crystal & space group & case & method & remark & result & experiment \\
\hline
ordered NbMoGe$_{1.5}$Si$_{2.5}$ & Amm2, no. 38 & $\mathrm{Va_{Ge}}^{0}$ (site 3 of 3), 36-atom cell, from the pure elements & r²SCAN & - & ΔE$_f$ 2.63 eV & - \\
PbO & - & neutral O vacancy in a sheet, 36-atom cell, O-rich & SevenNet-l3i5 (machine-learned potential) & - & ΔE$_f$ 2.85 eV & - \\
Ge$_2$ScSbTe$_5$ (010) surface & Cm, no. 8 & 8.9 Å film & PBEsol & - & VBM depth below vacuum 4.67 eV & - \\
CaC2-type strontium acetylide (110) surface & - & 11.6 Å film & PBE & - & VBM depth below vacuum 4.62 eV & - \\
alpha-cristobalite silicon(IV) oxide & P4$_1$2$_1$2, no. 92 & $\mathrm{Sb_{Si}}$, 12.5% Sb & LDA & - & net μ$_{spin}$ per cell 1 μ_B; largest single-site spin moment (m$_{max}$) 0.184 μ_B & - \\
Sb$_3$Al$_3$P$_2$As$_4$ & Cm, no. 8 & - & MACE-MPA-0 (machine-learned potential) & - & formation energy per atom -0.13 eV per atom & - \\
4H-stannic sulfide & P6$_3$mc, no. 186 & 2D form, 5 layers & HSE06@PBE & doubtful & CBM depth below vacuum 5.14 eV & SnS2 (P-3m1): electron affinity 4.24 eV \\
TiIrO$_4$ & Cmmm, no. 65 & $\mathrm{Ru_{Ir}}$, 1 in 4 & PBE & - & D(E) averaged from about 0.4 eV below to about 0.4 eV above E$_F$ 0.426 states/eV per atom; spin polarisation in the vicinity of the Fermi level -5.80 %; net μ$_{spin}$ per cell 0.663 μ_B; largest single-site spin moment (m$_{max}$) 0.862 μ_B & - \\
SrPdPt & Imma, no. 74 & - & AM05 & - & calculated energy band gap 0.00 eV & - \\
trigonal Te & P3121 & (0001) surface, 5.9 Å film & PBE & - & calculated energy band gap 0.47 eV & bulk Te (P3121): band gap 0.34 eV (crystalline Te) \\
rhombohedral Bi2Se3 & R-3m & sheet, 1 layer & HSE06@PBE & - & calculated energy band gap 1.43 eV & Bi2Se3 (tetradymite-type, 2 quintuple layers, R-3m): optical gap 0.8 eV (few layers, film, 2 layers, optical absorption) \\
SbGaSe$_2$Te & - & 2D form & PBEsol & - & a-axis lattice constant 3.912 angstrom; average nearest-neighbor distance 2.750 angstrom; thickness t measured between outermost atomic centres 6.583 angstrom; mean Te–neighbor distance (3 nearest neighbors) 2.919 angstrom & - \\